Computed values

Calculations on ordered Ge0.625Si0.375 (P3m1, No. 156) with GFN1-xTB (tight binding) (remark: without LO-TO splitting) yield a highest-frequency Γ mode without LO–TO splitting of 430 1/cm.

With optB86b-vdW, we obtain for VWGe2Si2 (P4/mmm, No. 123) (-2% biaxial strain in the (001) plane) a density of states within about 0.2 eV of the Fermi energy of 0.346 states/eV per atom, an E_strain of 14.27 meV per atom and an avg. in-plane stress (+ = tension) of -8.218 GPa.

With SevenNet-l3i5 (machine-learned potential), we obtain for MgCdZn2Se4 (Amm2) a GH of 11.61 GPa and a Young's modulus E in the Hill approximation of 32.07 GPa.

With WC, we obtain for PtCu4 (Immm, No. 71) (+1.6% biaxial strain in the (001) plane) a density of states within about 0.2 eV of the Fermi energy of 0.349 states/eV per atom.

Calculations on ordered Ba0.5Sr0.5TiO3 (P4/mmm, No. 123) (-0.8% uniaxial strain along [110]) with DFT (PBEsol) (remark: doubtful) yield a hole eff. mass (directional harmonic avg.) of 1.147 mₑ.

With HSEsol, we obtain for InAlGa2N3P (Pm, No. 6) (-2% biaxial strain in the (001) plane) a calculated direct band gap of 0.490 eV.

With SCAN, we obtain for GePbCSn (R3m, No. 160) a calculated band gap of 0.00 eV.

Calculations on Hf2ZrNbO8 (Pmm2, No. 25) (+1.5% biaxial strain in the (001) plane, other dimensions held) with DFT (PBE) (remark: doubtful) yield a density of states within about 0.4 eV of the Fermi energy of 0.254 states/eV per atom.

Calculations on a 2D slab of indium monoselenide (InSe) (+1% biaxial strain in its plane) with PBE0@PBE yield a calculated direct band gap of 2.577 eV.

With DFT (PBE), we obtain for InGa4AlN6 (Cm, No. 8) a polycrystalline longitudinal sound velocity of 7.140 km s⁻¹, a speed of sound (shear waves, polycrystal) of 4.063 km s⁻¹ and a Debye temperature from elastic constants of 584.1 K.

Calculations on γ-TiCu (P4/nmm, No. 129) (at 3 GPa) with PET-MAD-S 1.6 (machine-learned potential) yield an average volume per atom of 13.8 Å³/atom. When TiCu (P4/nmm) at ambient pressure is measured, the volume is 14.22 Å³/atom (diffraction).

With PET-MAD-S 1.6 (machine-learned potential), we obtain for In2BAlN4 (I-4) an average volume per atom of 11.1 Å³/atom.